Computed values

compound  symmetry  case  method  remark  result  measured
InBNSb  R3m  O substituting for N, 1 in 7  GGA-PBE  -  density of states within about 0.4 eV of the Fermi energy 0.149 states/eV per atom  -
ZrGeSb  P4/nmm  -  LAK  -  density of states within about 0.4 eV of the Fermi energy 0.321 states/eV per atom  -
WGe2  I4/mmm  (001) surface, 8.3 Å film  GGA-PBE  -  workfunction 4.5 eV  -
TiBeB(11-20) slab  P-6m2, No. 187  4.9 Å slab  PET-OMAD-S (machine-learned potential)  -  γ_surf 3.5 J/m2  -
Ga2TeSe  -  sheet  LDA  doubtful  E_vac − E_VBM 5.2 eV  -
Sn2GeN4  P21/m  -  MACE-MPA-0+D3(BJ) (machine-learned potential)  -  volume per atom 15 Å³/atom  -
CdZnSe2  P3m1  (11-20) surface, 8.1 Å film  HSE06@PBE  -  theoretical energy gap 2.8 eV  bulk CdZnSe2 (alloy, F-43m): band gap = 2.1 eV (experimental value quoted from Adachi's 2009 compilation)
lead zirconate titanate 50/50  I4mm, No. 107  substitutional F on the O site (site 2 of 3), 1 out of 18  GGA-PBEsol  doubtful  cell spin magnetic moment 0.483 μB; highest spin magnetic moment among all atomic sites 0.147 μB  -
L21 AlFeCo2  -  -  GGA-PBEsol  -  a-axis length 5.624 angstrom  a = 5.73 Å (Heusler)
anatase titanium(IV) oxide(110) slab  -  6.7 Å slab  LDA  -  theoretical energy gap 2.2 eV  bulk TiO2 (anatase, I41/amd): band gap = 3.2 eV
SnTiS4  C2/m, No. 12  sheet, layer count 1  GGA-PBE  doubtful  workfunction 6.3 eV  -
NiCoFe(11-20) slab  P3m1, No. 156  5.0 Å slab  GGA-PBE  -  workfunction 4.3 eV  -
Ni3Co2Fe  P4mm, No. 99  -  AM05  -  density of states within about 0.2 eV of the Fermi energy 1.102 states/eV per atom; spin polarization P close to the Fermi level -65.75 %; highest spin magnetic moment among all atomic sites 2.483 μB  -
AlIn3ScN5  R3m, No. 160  neutral N vacancy (site 2 of 5), 30 atoms per supercell, pure elements as reference  SevenNet-l3i5 (machine-learned potential)  -  formation energy 1.7 eV  -
ZnMgTe2(11-20) slab  R3m, No. 160  4.4 Å slab  PBEsol+D3  -  E_vac − E_VBM 5.7 eV  -
NiPtGeSi(010) slab  P21/m, No. 11  7.1 Å slab  r²SCAN  -  density of states within about 0.2 eV of the Fermi energy 0.484 states/eV per atom  -